DFT-HSE06 run on Co2GeO4 (space group Fd-3m) finished: calculated band gap = 3.03 eV; vs experimental value: optical gap 3.16 eV (at an unstated temperature, by diffuse reflectance spectroscopy)